First-principles data

crystal  symmetry  system  theory  result  lab value
WAlCN  P63mc  -  r2SCAN  shear modulus of elasticity 240 GPa; Young's modulus E 577 GPa  -
LuSi  Pnma  -  r2SCAN  crystal density 8.51 g cm⁻³; ΔE vs. competing phases -80 meV/atom; cohesive energy Ec 5.35 eV atom⁻¹; density of states at the Fermi level 0.39 per eV per atom  LuSi (Cmcm): density 8.461 g/cm³ (X-ray)
TlBi₁₁O₆F₂₄  P1  (001) slab  r2SCAN+rVV10  surface energy 0.56 J m-2  -
UCoGa₅  P4/mmm  (001) slab, terminated at a different atomic plane  r2SCAN  surface energy 1.56 J m-2  -
YNi₂Zn₃  P6/mmm  (213̄1) slab, spin-paired calculation  r2SCAN  surface energy 1.53 J m-2  -
Fe₆GeSb₃  P6₃/m  -  a learned potential, on slabs that it relaxed and DFT didn't  area-weighted surface energy of the Wulff shape (MLIP-relaxed slabs, no DFT relaxation) 0.91 J m-2; percentage area of the dominant form in the equilibrium habit, from slabs optimised with a machine-learned interatomic potential and not DFT 62 %; Wulff shape flatness (MLIP-relaxed slabs, no DFT relaxation) 1; elongation of the equilibrium crystal shape from slabs relaxed with a machine-learned potential rather than DFT 1.75; sphericity Ψ of the Wulff construction from slabs optimized with a machine-learned interatomic potential and not with DFT 0.90  -
Pd₇PtIn₂Al₂  Pm  -  r2SCAN+rVV10  crystal density 11.05 g cm⁻³; ΔE vs. competing phases 27 meV/atom; cohesive energy Ec 4.86 eV atom⁻¹; density of states at the Fermi level 0.41 per eV per atom  -
brownmillerite Sr₂In₂O₅  Ima2  -  r2SCAN  volume 15.6 Å³ per atom  volume 15.46 Å³/atom (diffraction)
ZnInGaO₄  P2/m  -  r2SCAN+rVV10  bulk modulus K 182 GPa  -
Ru₉Rh₆PdAu₈  P6̄2m  -  r2SCAN  crystal density 14.87 g cm⁻³; ΔE vs. competing phases 60 meV/atom; cohesive energy Ec 4.99 eV atom⁻¹; density of states at the Fermi level 0.87 per eV per atom  -
Y₆In₃O₂  I4/mmm  -  r2SCAN+rVV10  bulk modulus K 72 GPa  -
La₂ZnSiN₄  I4̄  (103) slab  r2SCAN  surface energy 1.05 J m-2  -
Mn₃ScN₄  Pm3̄m  neutral N vacancy defect  r2SCAN  change in net magnetic moment per vacancy 0.30 Bohr magnetons  -
InAl4N5  Pna21  -  HSE06  magnetization M 0.00 Bohr magnetons per atom  -
Cs2MnSe2  P2/m  -  r2SCAN+rVV10  site magnetic moment (max.) 4.19 Bohr magnetons; net magnetization 0.00 T; E(lowest non-FM order) − E(FM) -131 meV per magnetic atom  -
η-carbide W₃Co₃C  -  (111) slab, slab: large  r2SCAN  nitrogen adsorption energy calculated with the r²SCAN functional -2.11 eV; oxygen adsorption energy calculated with the r²SCAN functional -1.89 eV; difference in adsorption energies (N minus O) at the r²SCAN level -0.22 eV  -
HfZr₂P  P4₂/n  (120) slab  r2SCAN  surface energy 1.92 J m-2  -
Ca₁₁ZrC₂₄  P1̄  -  r2SCAN  magnetization M 0.00 Bohr magnetons per atom  -
Sn₉O₁₄  P2/c  -  r2SCAN+rVV10  crystal density 6.63 g cm⁻³; ΔE vs. competing phases 37 meV/atom; cohesive energy Ec 4.84 eV atom⁻¹  -
InBrCl₂  C2/m  (001) slab  r2SCAN+rVV10  ionisation potential from a semi-local functional 7.92 eV; E_vac − E_CBM (semilocal DFT) 4.34 eV  -
Mn₁₅TcN₁₆  Im3̄m  (103) slab  r2SCAN  surface energy 1.29 J m-2  -
TlIO3  R3m  -  HSE06  calculated band-gap energy 3.80 eV  -
B₂AsP  Pna2₁  -  r2SCAN+rVV10  crystal density 4.21 g cm⁻³; ΔE vs. competing phases 20 meV/atom; cohesive energy Ec 5.09 eV atom⁻¹  -
Zn₄In₆Se₁₃  I4̄3m  -  r2SCAN  formation energy -0.55 eV atom⁻¹  -